First-principles data

1. Cu3SnTe4 [I-42m]: PET-OMAD-S (machine-learned potential) isotropic shear modulus μ (Hill approximation) 16.12 GPa, Hill Young's modulus EH 44.07 GPa, elastic constant C11 67.96 GPa, elastic constant C12 49.18 GPa, elastic constant C13 48.88 GPa, elastic constant C33 67.77 GPa
2. Mg2ScAg [P4/mmm]: r2SCAN DOS within ~0.4 eV of EF 0.646 states/eV per atom
3. Ca3AlGaAs4 [C2]: PET-OMat-S (machine-learned potential) isotropic aggregate VS 2.653 km s⁻¹, Debye temperature derived from elastic moduli 301.3 K
4. ZrTiMoCu [F-43m]: r2SCAN intrinsic resistivity at 300 K 21.6 uOhm cm
5. Zn2GeO4 [I-42m]: rigid-ion Morse (force field) (remark: doubtful: it relaxed to a cell whose proportions differ from the given one's by over 8%; without LO-TO splitting) highest Γ-point phonon frequency 854 cm⁻¹; vs experimental value: Zn2GeO4 (R-3): highest zone-centre phonon 802 cm⁻¹ (micro-Raman)
6. sodium tetrachloroindate [I-4]: r2SCAN (remark: doubtful) orientationally averaged effective hole mass (harmonic average) 2.579 m0
7. Ca6TiS8 [Fm-3m]: r2SCAN calculated VBM–CBM gap 1.74 eV
8. RbLiMgO2 [C2/m]: r2SCAN me* 0.42 m0
9. Au3TeSe3Br [R3m]: PBEsol (remark: doubtful: it relaxed to a cell whose proportions differ from the given one's by over 8%) volume 25.8 Å³ per atom
10. LaScS2 [P4/mmm]: HSEsol calculated VBM–CBM gap 0.00 eV
11. Mg4RhPd2Au [R-3m], -2% uniaxial strain along [0001]: r2SCAN (remark: without LO-TO splitting) highest Γ-point phonon frequency 315 cm⁻¹
12. TiPtSi [F-43m], +1% biaxial strain in the (001) plane: GW (G0W0@r2SCAN) calculated smallest valence-to-conduction band gap at the same k-point 2.312 eV
13. Ti2BiAs3 [Fmm2]: BEEF-vdW calculated VBM–CBM gap 0.00 eV
14. BaInFeF6 [P3m1]: PBE0 calculated VBM–CBM gap 3.41 eV
15. Ti2CuAl3 [R-3m]: SCAN+rVV10 DOS within ~0.4 eV of EF 0.494 states/eV per atom, spin polarization near the Fermi level -26.89 %, maximum local spin moment 0.761 μ_B
16. MgCd2S2Se [Imm2], at 3 GPa: PET-MAD-S 1.6+D3(BJ) (machine-learned potential) minimum optical phonon frequency ω_min at the Γ point (imaginary modes negative) 41.52 cm⁻¹